Simulation summary

When BaTiO3 (P4mm) is measured, the volume is 12.81 Å³/atom (298 K, diffraction). Calculations on tetragonal BaTiO3 with DFT (PBE) yield an average volume per atom of 13.4 A^3/atom.